| formula | space group | system | functional | remark | calculated bandgap energy [eV] | observed |
|---|---|---|---|---|---|---|
| I4Br3F | Imm2, #44 | - | r2SCAN+D3(BJ) | - | 1.42 | - |
| trilithium nitride | Pm-3m, #221 | - | WC | - | 0.78 | Li3N (P6/mmm): band gap 2.2 eV (300 K) |
| ordered Ba0.5Ca0.5 | P63/mmc, #194 | at the lattice parameters of BaSr | HISS+SOC | - | 0.00 | - |
| ordered AlP0.75Sb0.25 | Amm2, #38 | -2.4% uniaxial strain parallel to [100] | B3PW91 | - | 1.12 | - |
| CdZn3S3Te | P3m1, #156 | - | DFT (r2SCAN) | - | 0.68 | - |
| NaMgBN2 | I-4m2, #119 | - | hybrid DFT (HSE06) | - | 3.05 | - |
| zinc-blende boron monophosphide | F-43m, #216 | [001]–[110] shear strain: +1.5% | RS-DDH | - | 1.79 | unstrained BP (F-43m): band gap 2.1 eV |
| yttrium tribromide | C2/m, #12 | - | SCAN+rVV10 | - | 4.10 | - |
| Swarts reagent | Ama2, #40 | external pressure of 1.5 GPa | GW (G0W0@PBEsol) | doubtful: the step to a band edge, which was taken from another method's bands, may not hold here | 6.73 | SbF3 (Ama2) at ambient pressure: optical gap 4.3 eV (UV-vis-NIR absorption edge) |
| TiRu3C2N2 | I4/mmm | - | hybrid DFT (HSE06) | - | 0.00 | - |
| BaSrMg | F-43m | - | hybrid DFT (HSE06) | - | 0.00 | - |
| Ti3Si | Pm-3n, #223 | - | optB86b-vdW | - | 0.00 | - |
| rhombohedral potassium metaniobate | R3m, #160 | +1% uniaxial strain parallel to [1-100] | hybrid DFT (HSE06) | doubtful: the cells may differ in a second way, such as a distortion that only some of them made, so their differences needn't come from the stated change | 3.51 | - |
| Ta2PtCu3 | R-3m | - | HSEsol | - | 0.00 | - |
| La4SeS3Cl4 | Pm, #6 | - | GW (G0W0@HSE06) | - | 3.01 | - |
| Na2LiTaS4 | P-42m | -1% uniaxial strain along [100] | DFT (r2SCAN) | - | 3.51 | - |
| Tl2ZnGeS4 | I-42m, #121 | at the lattice parameters of Tl2CdGeS4 | hybrid DFT (HSE06) | - | 1.61 | - |
| LiLu2NbO6 | R3, #146 | - | HSE12s | - | 5.81 | - |
| Rb2Sc2F4Br3Cl | I4mm | -4.5% biaxial strain in the (001) plane | hybrid DFT (HSE06) | - | 5.07 | - |
| MoVTe4 | P-6m2 | -3% uniaxial strain along [1-100] | GW (G0W0@r2SCAN) | doubtful: the gap is so narrow that the bands may be crossed or inverted | 0.14 | - |
| RhCuAl3 | I4mm | - | PBEsol+DMFT | - | 0.00 | - |
| KCaSb | P63/mmc | - | rev-vdW-DF2 | - | 0.43 | - |
| CaZn2P2 | P-3m1, #164 | - | DFT (PBEsol) | - | 0.72 | - |
| WPtMo2S8 | P-6m2, #187 | - | DFT-LDA | - | 0.00 | - |
| ReSn4 | Fmmm, #69 | at the lattice parameters of MnSn4 | DFT (r2SCAN) | - | 0.00 | - |
| AgCu2Sn | Ama2, #40 | - | MS-B86bl | - | 0.00 | - |
| ordered Al0.5Ga0.5N | P4/nmm, #129 | m/n superlattice, m = 4, n = 4 | TASK | - | 2.83 | - |
| ordered Cd0.8Zn0.2S | I-4m2, #119 | - | B1WC | - | 2.12 | - |
| Cd4SSe3 | R3m | +1% biaxial strain in the (0001) plane | HISS | - | 1.96 | - |
| Cu2ZnSnSe3S | Cm, #8 | - | DFT (r2SCAN) | doubtful: the gap is so narrow that the bands may be crossed or inverted | 0.03 | Cu2ZnSn(S0.25Se0.75)4 (alloy, kesterite, I-4): optical gap 1.1 eV (film, solar cell absorber, S/(S+Se) ratio by EDS, external quantum efficiency) |
| NbIr2 | I41/amd | - | DFT (PBEsol) | - | 0.00 | - |
| Cu5S2SeTe2 | R3m, #160 | - | hybrid DFT (HSE06) | - | 0.00 | - |